With r²SCAN+rVV10, we obtain for BiGeC2NH8S4 (P21) a ΔH_f of -0.31 eV atom⁻¹.
Calculations on V2MnFe6Al3 (Immm) with r2SCAN yield a mass per unit volume of 7.04 g cm⁻³, an E_compound − E_competing phases of 80 meV per atom and a cohesive energy of the solid of 4.45 eV atom⁻¹.
With r2SCAN, we obtain for Cu5AgBe4 (P4/m) a magnetic moment of 0.00 μ_B/atom.
Calculations on Ga2PSe (P63mc) with r²SCAN+rVV10 yield a magnetic moment of 0.00 μ_B/atom.
With r2SCAN, we obtain for the (001) surface of BaSr3Pd2O6 (Pmm2) an E_surf of 0.57 J m-2.
With r²SCAN, at 300 K with vibrations, we obtain for Zr5Fe24 (I-43m) a V(300 K) from r2SCAN with phonon contributions of 13.77 A^3/atom.
Calculations on SiSe (Cmc21) with r²SCAN+rVV10 yield a magnetic moment of 0.00 μ_B/atom.
Calculations on SrScRhO4 (Pnma) with HSE06 yield a calculated band-gap energy of 3.09 eV.
Calculations on Cr20O29S (C2) with r²SCAN+U yield a maximum on-site magnetic moment of 2.42 μ_B, a magnetisation μ_0M of 0.00 T and a lowest energy among non-FM spin configurations, referenced to FM of -45 meV per magnetic atom.
With HSE06, we obtain for NaSmGeO4 (Pnma) an average volume per atom of 14.6 A^3/atom. As measured, NaSmGeO4 (Pna21) has a volume of 14.31 Å³/atom (diffraction).
With r2SCAN, we obtain for Ti8N7 (Fm-3m) a phonon-limited resistivity at 300 K along the most conductive direction (r2SCAN) of 51.16 μΩ-cm, a ratio of the largest to the smallest principal resistivity calculated with r2SCAN of 1.00, a ρ_ph(77 K) from Ziman's formula with r2SCAN of 3.53 μΩ-cm, a temperature coefficient of the phonon-limited resistivity at 300 K in r2SCAN of 0.449 % per K, an electron transport lifetime τ_tr at 300 K (Drude model, r2SCAN) of 5.4 fs and a r2SCAN plasma frequency of 4.23 eV.
With a learned potential, harmonic, on a structure that the potential relaxed and DFT didn't, we obtain for ScIrGe (Pnma) (element: Ge) a lowest Γ-point optical phonon frequency from a machine-learned potential (negative if imaginary) of 87 1/cm, a highest zone-centre mode wavenumber from an ML force field neglecting LO/TO splitting of 304 1/cm, a lowest phonon frequency at cell-doubling wavevectors from a machine-learning potential (negative if imaginary) of 59 1/cm, a most negative phonon frequency (MLIP, 0 if no imaginary modes) of 0 1/cm, a maximum phonon frequency (machine-learning potential) of 322 1/cm and an average vibrational frequency calculated with a machine-learned force field of 185 1/cm.
With HSE06, we obtain for K3Ga3Sn12Ge8 (Pm-3n) a calculated direct band gap of 1.50 eV.
Calculations on Tl3GeTe3 (R-3) with r²SCAN+rVV10 yield a calculated band-gap energy of 0.83 eV.
Calculations on BiSbO3 (P41) with r2SCAN (remark: with spin-orbit coupling) yield an E_compound − E_competing phases of 65 meV per atom.
With r²SCAN+U, we obtain for a LiFe2GaRh2O8(100) slab (P43212) (remark: may be polar) an E_surf of 1.64 J m-2.
Calculations on the (001) surface of RhGeTe (Pbca) with r2SCAN yield an E_surf of 0.74 J m-2.
Calculations on SiPF7 (Pmn21) with r²SCAN+rVV10 yield a bulk modulus B_0 of 9 GPa.
With HSE06 with spin-orbit coupling, we obtain for Tl4PbO3 (Cm) a direct–fundamental bandgap difference ΔE_g in HSE06 with SOC of 0.00 eV.
With r²SCAN+U, we obtain for CrTaO4 (P2/m) a shear modulus G of 61 GPa and a Young's modulus E of 158 GPa. In the lab, CrTaO4 (alloy, P42/mnm) shows a shear modulus of 107 GPa and a Young's modulus of 268 GPa.
With r²SCAN+rVV10, we obtain for a Cu3TaTe4(100) slab (P-43m) (remark: may be polar) an E_surf of 0.68 J m-2.
Calculations on Nb4C3O2 (R-3m) with r2SCAN yield a bulk modulus B_0 of 120 GPa.
With r2SCAN, we obtain for YAlSi (P-6m2) a bulk modulus B_0 of 89 GPa.
With r²SCAN+rVV10, we obtain for K2ZnSnTe4 (I-42m) a ΔH_f of -0.77 eV atom⁻¹.
With HSE06, we obtain for Cs2WO3(TeO3) (Pnma) a calculated band-gap energy of 4.66 eV.
Calculations on Rb6O (Cmmm) with optB86b-vdW yield a calculated band-gap energy of 0.00 eV.
Calculations on Ag2Ni3Mn3FePd(PO4)6 (C2) with r²SCAN+U yield an E_compound − E_competing phases of 23 meV per atom.
Calculations on the (102) surface of Cu2BeSiSe4 (I-42m) with r2SCAN yield an IP of 5.23 eV.
With HSE06, we obtain for Cs2GeTe3 (P-1) a magnetic moment of 0.00 μ_B/atom.
With PBEsol, we obtain for a Fe4RuSi5(11-20) slab (R-3m) (treated as non-magnetic) an E_surf of 1.97 J m-2.
With r2SCAN, we obtain for a Sr2ZrGeO6(211) slab (Fm-3m) an E_surf of 1.47 J m-2.
Calculations on B2O3 (Imm2) (temperature: 300) with r2SCAN yield a phonon thermal conductivity along the c axis at 300 K from r2SCAN Boltzmann transport calculations of 100.53 W/m·K. Experiment gives B2O3 (amorphous) a thermal conductivity of 0.58 W/(m K) (300 K).